compound  symmetry  method  result  experimental value
TaNbO5  P-1  r²SCAN  highest vibration at Γ, without the longitudinal shift 946 cm⁻¹; scattering efficiency of the strongest Raman line between 120 and 400 cm⁻¹ 280.0 10⁻⁹ per cm and steradian; share of the strongest Raman line between 120 and 400 cm⁻¹ in the spectrum's area 6 %; scattering efficiency of all the Raman lines between 120 and 400 cm⁻¹, longitudinal ones aside 1422.2 10⁻⁹ per cm and steradian  -
AgCl  P63/mmc  r²SCAN  highest vibration at Γ, without the longitudinal shift 193 cm⁻¹; share of the strongest infrared line in the strength of all 65 %; strength of the strongest infrared line 141 km/mol per formula unit; strength per volume of all the infrared lines 5.03 km/mol per Å³; frequency of the strongest infrared line 119 cm⁻¹  AgCl (Fm-3m): highest zone-centre phonon = 105 cm⁻¹ (290 K, far-infrared reflection)
TiN3  P4/nmm  r²SCAN  highest vibration at Γ, without the longitudinal shift 2295 cm⁻¹; lowest optical vibration 72 cm⁻¹; root-mean-square frequency of the vibrations 725 cm⁻¹  -
rhenium trioxide fluoride (ReO3F)  P2/c  r²SCAN+rVV10  highest vibration at Γ, without the longitudinal shift 1060 cm⁻¹; scattering efficiency of the strongest Raman line between 120 and 400 cm⁻¹ 87.6 10⁻⁹ per cm and steradian; share of the strongest Raman line between 120 and 400 cm⁻¹ in the spectrum's area 7 %; scattering efficiency of all the Raman lines between 120 and 400 cm⁻¹, longitudinal ones aside 349.6 10⁻⁹ per cm and steradian  -
YGa2Al2  I4/mmm  r²SCAN  highest vibration at Γ, without the longitudinal shift 302 cm⁻¹; lowest optical vibration 91 cm⁻¹; frequency of Y in step with its own copies 112 cm⁻¹  -
Si3Te2O12  R-3  r²SCAN  highest vibration at Γ, without the longitudinal shift 1157 cm⁻¹; share of the strongest infrared line between 770 and 1250 cm⁻¹ in the strength of all 26 %; strength of the strongest infrared line between 770 and 1250 cm⁻¹ 3863 km/mol per formula unit; strength per volume of all the infrared lines between 770 and 1250 cm⁻¹ 47.10 km/mol per Å³; strongest infrared line between 770 and 1250 cm⁻¹ 956 cm⁻¹  -
Lu5YN4  P-3m1  r²SCAN  highest vibration at Γ, without the longitudinal shift 556 cm⁻¹; lowest optical vibration 43 cm⁻¹; frequency of Y in step with its own copies 67 cm⁻¹  -
BO  I-42d  r²SCAN  highest vibration at Γ, without the longitudinal shift 1457 cm⁻¹  -
Ba2Y9P8  R-3m  r²SCAN+rVV10  highest vibration at Γ, without the longitudinal shift 323 cm⁻¹; lowest optical vibration 15 cm⁻¹; frequency of Ba in step with its own copies 40 cm⁻¹  -
SeO2  P41212  r²SCAN+rVV10  highest vibration at Γ, without the longitudinal shift 853 cm⁻¹  -
Y3CuO6  P-1  r²SCAN+U  highest vibration at Γ, without the longitudinal shift 636 cm⁻¹; share of the strongest infrared line in the strength of all 20 %; strength of the strongest infrared line 1559 km/mol per formula unit; strength per volume of all the infrared lines 59.10 km/mol per Å³; frequency of the strongest infrared line 336 cm⁻¹  -
LaPd2Hg3  P6/mmm  r²SCAN  highest vibration at Γ, without the longitudinal shift 177 cm⁻¹; lowest optical vibration -33 cm⁻¹  -
Rb2PrInCl6  P21/c  r²SCAN+rVV10  highest vibration at Γ, without the longitudinal shift 256 cm⁻¹; scattering efficiency of the strongest Raman line above 50 cm⁻¹ 100.5 10⁻⁹ per cm and steradian; share of the strongest Raman line in the spectrum's area 22 %; scattering efficiency of all the Raman lines above 50 cm⁻¹, longitudinal ones aside 460.4 10⁻⁹ per cm and steradian  -
Si2OS3  P2/c  r²SCAN+rVV10  highest vibration at Γ, without the longitudinal shift 1057 cm⁻¹; strongest Raman line between 120 and 400 cm⁻¹ 134 cm⁻¹; scattering efficiency of the strongest Raman line between 120 and 400 cm⁻¹ 145.3 10⁻⁹ per cm and steradian; share of the strongest Raman line between 120 and 400 cm⁻¹ in the spectrum's area 15 %; scattering efficiency of all the Raman lines between 120 and 400 cm⁻¹, longitudinal ones aside 271.0 10⁻⁹ per cm and steradian  -
zirconium(IV) molybdate (ZrMo2O8)  P-3m1  r²SCAN  highest vibration at Γ, without the longitudinal shift 1015 cm⁻¹; strongest Raman line between 700 and 1400 cm⁻¹ 761 cm⁻¹; scattering efficiency of the strongest Raman line between 700 and 1400 cm⁻¹ 661.3 10⁻⁹ per cm and steradian; share of the strongest Raman line between 700 and 1400 cm⁻¹ in the spectrum's area 50 %; scattering efficiency of all the Raman lines between 700 and 1400 cm⁻¹, longitudinal ones aside 930.7 10⁻⁹ per cm and steradian  -
CaV4O11  C2/m  r²SCAN  highest vibration at Γ, without the longitudinal shift 1082 cm⁻¹; strongest Raman line between 120 and 400 cm⁻¹ 156 cm⁻¹; scattering efficiency of the strongest Raman line between 120 and 400 cm⁻¹ 797.3 10⁻⁹ per cm and steradian; share of the strongest Raman line between 120 and 400 cm⁻¹ in the spectrum's area 24 %; scattering efficiency of all the Raman lines between 120 and 400 cm⁻¹, longitudinal ones aside 1692.4 10⁻⁹ per cm and steradian  -
Cu3Ga2VO6  C2/m  r²SCAN+U  highest vibration at Γ, without the longitudinal shift 710 cm⁻¹; share of the strongest infrared line in the strength of all 30 %; strength of the strongest infrared line 2064 km/mol per formula unit; strength per volume of all the infrared lines 50.72 km/mol per Å³  -
CaZn2In2  I4/mmm  r²SCAN  highest vibration at Γ, without the longitudinal shift 232 cm⁻¹; lowest optical vibration 80 cm⁻¹; frequency of Ca in step with its own copies 120 cm⁻¹  -
CoBe2Al4  Cmcm  r²SCAN  highest vibration at Γ, without the longitudinal shift 497 cm⁻¹; lowest optical vibration -2 cm⁻¹  -
Hf(SeO3)2  R-3  r²SCAN+rVV10  highest vibration at Γ, without the longitudinal shift 941 cm⁻¹; strongest Raman line between 120 and 400 cm⁻¹ 311 cm⁻¹; scattering efficiency of the strongest Raman line between 120 and 400 cm⁻¹ 166.3 10⁻⁹ per cm and steradian; share of the strongest Raman line between 120 and 400 cm⁻¹ in the spectrum's area 17 %; scattering efficiency of all the Raman lines between 120 and 400 cm⁻¹, longitudinal ones aside 268.9 10⁻⁹ per cm and steradian  -
DyNiB4  I4/mmm  r²SCAN  highest vibration at Γ, without the longitudinal shift 1139 cm⁻¹; lowest optical vibration 110 cm⁻¹; root-mean-square frequency of the vibrations 559 cm⁻¹  -
α-caesium tetraiodocadmate  -  r²SCAN+rVV10  highest vibration at Γ, without the longitudinal shift 160 cm⁻¹; strongest Raman line between 120 and 400 cm⁻¹ 122 cm⁻¹; scattering efficiency of the strongest Raman line between 120 and 400 cm⁻¹ 287.7 10⁻⁹ per cm and steradian; share of the strongest Raman line between 120 and 400 cm⁻¹ in the spectrum's area 37 %; scattering efficiency of all the Raman lines between 120 and 400 cm⁻¹, longitudinal ones aside 369.7 10⁻⁹ per cm and steradian  -
RbPrO2  R-3m  r²SCAN+rVV10  highest vibration at Γ, without the longitudinal shift 444 cm⁻¹; frequency of the strongest Raman line 338 cm⁻¹; scattering efficiency of the strongest Raman line above 50 cm⁻¹ 142.2 10⁻⁹ per cm and steradian; share of the strongest Raman line in the spectrum's area 94 %; scattering efficiency of all the Raman lines above 50 cm⁻¹, longitudinal ones aside 151.6 10⁻⁹ per cm and steradian  -
Sr3Ni6Sb4As2  Immm  r²SCAN  highest vibration at Γ, without the longitudinal shift 275 cm⁻¹; lowest optical vibration 20 cm⁻¹; frequency of Sr in step with its own copies 114 cm⁻¹  -
DyNi4B  P6/mmm  r²SCAN  highest vibration at Γ, without the longitudinal shift 637 cm⁻¹; lowest optical vibration 83 cm⁻¹; root-mean-square frequency of the vibrations 284 cm⁻¹  -
InAl2BiSb2  P3m1  r²SCAN+rVV10  highest vibration at Γ, without the longitudinal shift 320 cm⁻¹; frequency of the strongest infrared line 294 cm⁻¹; share of the strongest infrared line in the strength of all 41 %; strength of the strongest infrared line 449 km/mol per formula unit; strength per volume of all the infrared lines 5.75 km/mol per Å³  -
Mn3HF5  Cmmm  r²SCAN+U  highest vibration at Γ, without the longitudinal shift 1195 cm⁻¹  -
Cs2CuO2  Immm  r²SCAN+U  highest vibration at Γ, without the longitudinal shift 753 cm⁻¹; share of the strongest infrared line in the strength of all 43 %; strength of the strongest infrared line 417 km/mol per formula unit; strength per volume of all the infrared lines 7.48 km/mol per Å³; frequency of the strongest infrared line 753 cm⁻¹  -